DFT results

YPd₂Al₃ (P6/mmm, hexagonal) by DFT-r2SCAN => V/N 17.4 A^3/atom
NiIn₂ (Fm3̄m, cubic) by r2SCAN+rVV10 => mass per unit volume 8.29 g/cc, E_hull (compound itself excluded from the hull) 19 meV atom⁻¹, atomisation energy per atom 3.59 eV atom⁻¹, density of states at the Fermi level 0.42 per eV per atom
LiSnS₂(0001) (P3̄m1, trigonal) by r2SCAN+rVV10 => surface energy 0.36 J/m2
PtSbS (P2₁3, cubic) by r2SCAN+rVV10 => magnetic moment 0.00 μ_B/atom
BeGa₂O₄ (P2₁/m, monoclinic) by DFT-r2SCAN => mass per unit volume 4.49 g/cc, E_hull (compound itself excluded from the hull) 55 meV atom⁻¹, atomisation energy per atom 5.26 eV atom⁻¹
SiO2: α-quartz with 1 N and 1 O added, structure d92c02 by DFT-r2SCAN => energy difference ΔE with respect to the starting configuration -4.55 eV
ThTc₂ (R3̄m, rhombohedral) by DFT-PBE => magnetic moment 0.00 μ_B/atom
CaVO3(OH) (P1) by DFT-r2SCAN => mass per unit volume 3.07 g/cc, E_hull (compound itself excluded from the hull) 17 meV atom⁻¹, atomisation energy per atom 5.50 eV atom⁻¹
AlO(OH) (Pmn21) by DFT-r2SCAN (remark: without LO-TO splitting) => highest-frequency Γ mode without LO–TO splitting 2713 cm⁻¹ [measured: AlO(OH) (boehmite, orthorhombic, Cmc21): highest zone-centre phonon = 3290 cm⁻¹ (powder, 300 K, FTIR)]
a hole in corundum Ga2O3 at strains of +3% and −1.8% by HSE with exact exchange tuned to Koopmans' condition for each design => polaron binding energy 0.672 eV, barrier for a single hop 0.0995 eV, optical trap depth E_opt 2.28 eV, energy remaining after the hole is removed 0.000 eV
uranium trioxide(100) (Pm3̄m, cubic) by r2SCAN+rVV10 => ionisation energy 7.08 eV
Pd deposited on Rh(100) at 300 K and 0.01 ML/s by VASP (PBE) => activation energy for terrace diffusion 0.694 eV, E_a for step descent 0.729 eV, common logarithm of the number of islands per square centimeter 13.11, bare seed fraction at 1 ML 27.3 %, proportion of atoms entering the seed by place exchange 0.0 %